tetragonal Li2MnSnSe4 (No. 82), neutral native Se interstitial (Se_i), 32-site supercell, all Δμ = 0 relative to the elemental phases by r²SCAN+rVV10 (remark: doubtful: it includes the strain energy of another functional's geometry) => E_form 1.34 eV
rhombohedral Sc4Rh2CoPd (No. 166), (10-10) facet, thickness t = 6.5 Å by DFT-PBEsol => DOS within ~0.2 eV of E_F 0.687 states/eV per atom
In2Ga3AlSb6 (P-4m2) by DFT-PBEsol => C33 71.10 GPa, C44 32.20 GPa, Poisson's ratio (Voigt–Reuss–Hill average) 0.276, H_V (empirical estimate) 3.793 GPa
trigonal Ba3Sc2WO9 (No. 164), neutral O vacancy defect (Vac_O) (next to 1 W), 30-site supercell, all Δμ = 0 relative to the elemental phases by hybrid DFT (HSE06) (remark: doubtful: it includes the strain energy of another functional's geometry) => E_form 6.06 eV
rhombohedral AgCuF6 (No. 148), Cd-for-Cu substitution (Cd_Cu), 1/4 substitution by DFT (r2SCAN) => unit-cell parameter a 5.042 Å, c-axis lattice parameter 14.04 Å, average distance from the dopant site to its 6 nearest neighbors 2.161 Å, relative variation of the volume per atom 3.195 %
orthorhombic MgNiSi (No. 62) by MACE-MPA-0 (machine-learned potential) (remark: without LO-TO splitting) => top zone-centre optical mode 338 cm-1
orthorhombic Si5GeC4 (No. 44) by MS2 (remark: doubtful: it includes the strain energy of another functional's geometry) => ΔH_f 0.03 eV/atom
PrAsO4 (I41/a), (001) surface, 11.5 Å film by DFT-PBEsol => net magnetic moment μ 0.33 μB per atom
hexagonal Pt3B (No. 182), P-for-B substitution (P_B), 1/6 substitution by DFT (r2SCAN) => DOS within ~0.4 eV of E_F 0.432 states/eV per atom
orthorhombic Ti4In (No. 71), (010) facet, thickness t = 3.9 Å by r²SCAN+SOC => DOS within ~0.2 eV of E_F 1.008 states/eV per atom
monoclinic Ba2GaSnAs (No. 11), (010) facet, thickness t = 9.2 Å by DFT-PBEsol => electron work function 3.21 eV
tetragonal MnIr4 (No. 87), (110) facet, thickness t = 12.7 Å by DFT (LDA) (remark: not the ground state) => computed band-gap energy 0.00 eV
orthorhombic Ti3C2N (No. 71) by DFT-PBEsol (remark: without LO-TO splitting) => top zone-centre optical mode 679 cm-1
tetragonal TiCoNi6 (No. 123) by DFT (LDA) => net magnetic moment μ 0.41 μB per atom
Ti6Bi2N (P-3m1), (0001) surface, 14.4 Å film by vdW-DF2 (remark: doubtful: it includes the strain energy of another functional's geometry) => surface energy γ 1.14 J m⁻²
orthorhombic Ga4B2P4SbAs (No. 21) by DFT (r2SCAN) => theoretical density 4.594 g cm⁻³, average nearest-neighbor distance ⟨d_NN⟩ 2.251 Å, unit-cell parameter a 5.245 Å, lattice constant b 16.33 Å, c-axis lattice parameter 5.242 Å, mean As–neighbor distance (4 nearest neighbors) 2.396 Å
BaSrSnTe3 (C2) by hybrid DFT (HSE06) => theoretical density 5.214 g cm⁻³, average nearest-neighbor distance ⟨d_NN⟩ 3.200 Å, unit-cell parameter a 15.06 Å, lattice constant b 6.805 Å, c-axis lattice parameter 9.516 Å, conventional unit-cell parameter β 108.4 deg
orthorhombic barium monoaluminate (BaAl2O4) (No. 40) by hybrid DFT (HSE06) => computed band-gap energy 5.60 eV; vs experimental value: BaAl2O4 (P63): optical gap = 6.5 eV (roughly, at 10 K, by ultraviolet excitation spectroscopy, on a powder)
tetragonal TiCo8 (No. 139) by DFT-PBEsol => cell volume per atom 10.8 Å^3/atom
orthorhombic Ag5Sn (No. 65), (100) facet, thickness t = 8.4 Å by DFT (r2SCAN) => electron work function 4.25 eV
WRh5 (P-62m) by vdW-DF-cx => DOS within ~0.4 eV of E_F 1.046 states/eV per atom
orthorhombic TlPS3 (No. 71), (110) facet, thickness t = 20.5 Å by PET-OMAD-S (machine-learned potential) => surface energy γ 0.06 J m⁻²
tetragonal RbO8 (No. 123), neutral interstitial Li atom (Li_i), 36-atom simulation cell by DFT (r2SCAN) => DOS within ~0.4 eV of E_F 0.472 states/eV per atom
hexagonal Na3Ca3InP4 (No. 186), neutral Ca vacancy defect (Vac_Ca), 44-site supercell, all Δμ = 0 relative to the elemental phases by MACE-MPA-0 (machine-learned potential) => E_form 2.77 eV
hexagonal ScAgGa (No. 194), Hf-for-Sc substitution (Hf_Sc), 1/12 substitution by hybrid DFT (HSE06) => DOS within ~0.4 eV of E_F 0.436 states/eV per atom
tetragonal SrRuIrGa2 (No. 119), (100) facet, thickness t = 10.6 Å by DFT (r2SCAN) => surface energy γ 1.55 J m⁻²
tetragonal SrLa4Se5 (No. 139) by hybrid DFT (HSE06) => DOS within ~0.2 eV of E_F 0.417 states/eV per atom
V2Al3 (P4/m) by r²SCAN+rVV10 => cell volume per atom 14.2 Å^3/atom
monoclinic Cs15KCd8Pb8 (No. 8) by optB88-vdW => computed gap between the highest occupied and lowest unoccupied levels 0.183 eV
tetragonal AgCu3 (No. 123), (110) facet, thickness t = 9.5 Å by hybrid DFT (HSE06) => DOS within ~0.2 eV of E_F 0.218 states/eV per atom
hexagonal PtPd3 (No. 187), Cu-for-Pt substitution (Cu_Pt), 1/9 substitution by DFT-PBEsol => DOS within ~0.4 eV of E_F 1.655 states/eV per atom
tetragonal K2CdGeSe4 (No. 121), (001) facet, thickness t = 10.2 Å by DFT (r2SCAN) => surface energy γ 0.76 J m⁻²